SCAN run on ordered Ba0.25Ca0.75Si2 in R32, #155 finished: computed VBM–CBM gap = 0.00 eV
RS-DDH run on scheelite-type SrMoO4 in I41/a finished: computed VBM–CBM gap = 6.34 eV
PBEsol+D3 run on Ag2SiS3 in Cc, #9, -3% [010] uniaxial strain finished: computed VBM–CBM gap = 1.28 eV
HSE03 run on SnSrO3 in Cmcm, #63 finished: computed VBM–CBM gap = 3.87 eV; vs expt.: SnSrO3 (Pnma): band gap 4.1 eV
DD-RSH-CAM run on PbSnBaO3 in Cc, #9 finished: computed VBM–CBM gap = 2.67 eV
hybrid DFT (HSE06) run on AuIn3As4 in I-42m, #121 finished: computed VBM–CBM gap = 0.00 eV
DFT-PBEsol run on InZrSc2 in P4/mmm, #123, biaxial ε∥ = +2%, (001) plane finished: computed VBM–CBM gap = 0.00 eV
optB88-vdW run on HfCaSb in P4/nmm, #129 finished: computed VBM–CBM gap = 0.00 eV
DD-RSH-CAM run on AlLiI4 in I-4, #82 finished: computed VBM–CBM gap = 6.04 eV
HSE12 run on IrRhPt10 in C2/m, +4.5% biaxial strain in the (001) plane, other dimensions held finished: computed VBM–CBM gap = 0.00 eV
DFT-PBEsol run on MgCdCu2O4 in R3m finished: computed VBM–CBM gap = 0.00 eV
LC-ωPBE run on MgTe in R3m, at 1.5 GPa finished: computed VBM–CBM gap = 8.05 eV; vs expt.: MgTe (zincblende, F-43m) at ambient pressure: band gap 3.4 eV (direct, low temperature)